With PET-OMAD-S+D3(BJ) (machine-learned potential), we obtain for In3GaTeSe3 (space group Pm) (Pm order with 28% unlike pairs) a formation energy of -0.36 eV per atom.
Calculations on Zr4RuSi4 (space group C2/m, monoclinic) with DFT (r2SCAN) yield a cell volume per atom of 17.2 Å^3/atom.
With hybrid DFT (HSE06), we obtain for Sr2ScAuO6 (space group Fm-3m, cubic) (at 9 GPa) a cell volume per atom of 12.3 Å^3/atom.
With rev-vdW-DF2, we obtain for Ge4Se3Te (space group Pm) (-1.6% uniaxial strain along [010]) a me* of 0.23 m_0.
Calculations on Ge2S3 (space group R-3) with MACE-MPA-0 (machine-learned potential) (remark: doubtful: it includes the strain energy of another functional's geometry) yield a formation energy of -0.13 eV per atom.
Calculations on Ti7Mn2 (space group C2/m, monoclinic) (-0.8% biaxial strain in the (001) plane) with DFT-PBEsol yield a calculated bandgap energy of 0.00 eV.
Calculations on CrSbS2 (space group C2/m, monoclinic) with hybrid DFT (HSE06) yield a calculated bandgap energy of 0.00 eV.
Calculations on CoPd5 (space group C2/m, monoclinic) with DFT (LDA) yield a calculated bandgap energy of 0.00 eV.
With hybrid DFT (HSE06), we obtain for Pt3Ni5Ge3Si5 (space group Cm, monoclinic) (at 6 GPa) a calculated bandgap energy of 0.00 eV.
With hybrid DFT (HSE06), we obtain for beta-cristobalite silicon(IV) oxide (space group I-42d, tetragonal) a calculated minimum direct energy gap of 7.595 eV, a Voigt–Reuss–Hill shear modulus of 32.47 GPa, an E_VRH of 68.82 GPa, a C11 of 94.46 GPa, a C12 of -44.70 GPa and a C13 of 15.67 GPa. When SiO2 (P42/mnm) is measured, the optical gap is 8.75 eV (single crystal, 290 K, optical absorption threshold). When SiO2 (amorphous, fused quartz) is measured, the Young's modulus is 73 GPa. When SiO2 (amorphous, silica glass) is measured, the shear modulus is 31.2 GPa.
Calculations on pyrite-type SiN2 (+2.4% uniaxial strain along [001], other dimensions held) with DFT-PBEsol (remark: doubtful) yield a mh* (harmonic average over directions) of 0.696 m_0.
With TPSSh, we obtain for CuH4WNTe4 (space group I-4, tetragonal) a calculated bandgap energy of 1.20 eV.